DFT (PBE) predicts that ZrGe (space group Cmcm, No. 63) has a density of states within about 0.4 eV of the Fermi level of 0.410 states/eV per atom. DFT (PBE) gives a 2D slab of Hf2ZrS3Se3 a calculated band gap of 0.75 eV. HSE06@PBE gives Zn4GeS6 (space group Cc) (on the lattice of Zn4SiS6) a calculated smallest direct gap of 2.306 eV. DFT-LDA predicts that TiZn2 (space group Fd-3m, No. 227) (relaxed from the R32 structure) (remark: doubtful: it includes the strain energy of another functional's geometry) has an energy relative to the P63/mmc structure of -8.33 meV/atom. DFT (PBE) gives cubic BaZrO3 (space group Pm-3m, No. 221) ((110) in-plane biaxial strain of +1.6%, no out-of-plane cell relaxation) a mean distance to the nearest neighbour of 2.310 Å, a shortest distance from Ba to its first shell of neighbours of 2.995 Å and a longest distance from Ba to its first shell of neighbours of 3.043 Å. As measured, unstrained CuCrO2 (R-3m) has a band gap of 3.2 eV. DFT (PBEsol) predicts that CuCrO2 (space group C2/m, No. 12) ((001) in-plane biaxial strain of +1%, no out-of-plane cell relaxation) has a calculated band gap of 1.20 eV. r2SCAN meta-GGA predicts that LaIrGe (space group I41md) has an elastic constant C33 of 198.9 GPa, an elastic constant C44 of 19.03 GPa, a Poisson's ratio (Hill average) of 0.389, a longitudinal speed of sound in a polycrystal of 3.929 km/s, a transverse speed of sound in a polycrystal of 1.677 km/s and an elastic Debye temperature of 199.3 K. vdW-DF-C09 gives Ta3Al3C5 (space group P63/mmc, No. 194) (at 5 GPa) a density of states within about 0.4 eV of the Fermi level of 0.247 states/eV per atom. DFT-LDA gives MgMnSeTe (space group Pmm2) (remark: not the ground state) a net moment of 1.25 μB per atom. DFT (PBE) predicts that ordered Zr0.25Ti0.75Si (space group Pm, No. 6) (shear strain of +1.5% between the [001] and [010] directions) has a density of states within about 0.2 eV of the Fermi level of 0.315 states/eV per atom, an energy relative to the unstrained cell of 1.527 meV/atom and a shear stress of 2.147 GPa. Stillinger-Weber (force field) predicts that ordered Hg0.5Zn0.5S0.5Te0.5 (space group Pmm2, No. 25) ((001) biaxial strain, ε = +0.8%) has a volume of 26.6 Å³ per atom. As measured, unstrained NaTiSi2O6 (C2/c) has a volume of 10.91 Å³/atom (diffraction). MACE-MPA-0 (machine-learned potential) predicts that NaTiSi2O6 (space group C2/c) (-0.75% uniaxial strain along [100]) has a volume of 11.3 Å³ per atom. rigid-ion Morse (force field) gives SrAl2ZrO6 (space group I-42m, No. 121) (at 2.5 GPa) a volume of 10.2 Å³ per atom. Experimentally, unstrained BN (F-43m) has a volume of 5.91 Å³/atom (diffraction). rev-vdW-DF2 gives BN (space group Fmm2, No. 42) ((010) biaxial strain, ε = +4.5%) a volume of 9.9 Å³ per atom. DFT (PBEsol) predicts that kesterite Cu2ZnSnSe4 (space group I-4) (-0.75% uniaxial strain along [001]) has an energy relative to the unstrained cell of 0.155 meV/atom and a uniaxial stress, positive in tension of -0.286 GPa. DFT (PBEsol) gives hexagonal K3Sb (remark: without LO-TO splitting) a top optical phonon of 133 cm⁻¹. r2SCAN meta-GGA gives ordered Ge0.5Si0.5O2 (space group Imm2, No. 44) (at 5 GPa) a volume of 16.4 Å³ per atom. DFT (PBEsol) predicts that Na2LiClBr2 (space group P3m1, No. 156) ((0001) biaxial strain, ε = -1%) has a calculated band gap of 4.08 eV. GFN1-xTB (tight binding) predicts that GaN (uniaxially strained by -1% along [1-100]) has a lowest optical phonon at the zone centre (negative if imaginary) of 97.21 cm⁻¹. PBE0@PBE predicts that YLuAl2O6 (space group P-3m1, No. 164) has a calculated smallest direct gap of 6.517 eV. optB86b-vdW predicts that CuZr (space group Cmcm, No. 63) has a density of states within about 0.2 eV of the Fermi level of 0.981 states/eV per atom and a mean Fermi velocity of 2.373 10⁵ m/s. Experimentally, GaAs (F-43m) has a bulk modulus of 75 GPa (cubic). DFT (PBE) gives zinc-blende GaAs (space group F-43m) a bulk modulus of 62 GPa. DFT (PBE) predicts that full-Heusler NbFe2Al (space group Fm-3m) (+0.75% biaxial strain in the (001) plane) has a volume of 13.0 Å³ per atom. DFT-LDA predicts that MnFe2 (space group P-3m1, No. 164) (remark: doubtful: it includes the strain energy of another functional's geometry) has an energy of formation of 0.13 eV per atom. SevenNet-l3i5+D3(BJ) (machine-learned potential) gives BaMgSTe (space group R3m) a lowest optical phonon at the zone centre (negative if imaginary) of 74.28 cm⁻¹. GFN1-xTB (tight binding) predicts that InGaPAs (space group P-4m2) (-3.6% biaxial strain in the (110) plane) (remark: without LO-TO splitting) has a top optical phonon of 373 cm⁻¹. DFT (PBEsol) predicts that wurtzite CdO ((11-20) biaxial strain, ε = +3%) has a strain normal to the (11-20) plane of -4.163 %. DFT (PBE) predicts that Sn2SeTe (space group R-3m) (at 3 GPa) has a lowest optical phonon at the zone centre (negative if imaginary) of 32.89 cm⁻¹. PET-OMAD-S (machine-learned potential) gives ordered In0.25Ga0.75P0.25Sb0.75 (space group R3m, No. 160) a shear modulus (Hill average) of 25.53 GPa, a Young's modulus (Hill average) of 65.88 GPa, an elastic constant C11 of 90.49 GPa, an elastic constant C12 of 34.94 GPa, an elastic constant C13 of 30.96 GPa and an elastic constant C33 of 96.76 GPa. r2SCAN meta-GGA gives hcp Li (space group P63/mmc, No. 194) (remark: without LO-TO splitting) a top optical phonon of 323 cm⁻¹. DFT (PBE) gives body-centered cubic Ru a density of states within about 0.2 eV of the Fermi level of 2.010 states/eV per atom and an energy relative to the hcp structure of 625.0 meV/atom. r2SCAN meta-GGA predicts that ZrRu6Si6 (space group P6/mmm, No. 191) (at the lattice parameters of ZrCo6Si6) has a density of states within about 0.4 eV of the Fermi level of 0.676 states/eV per atom.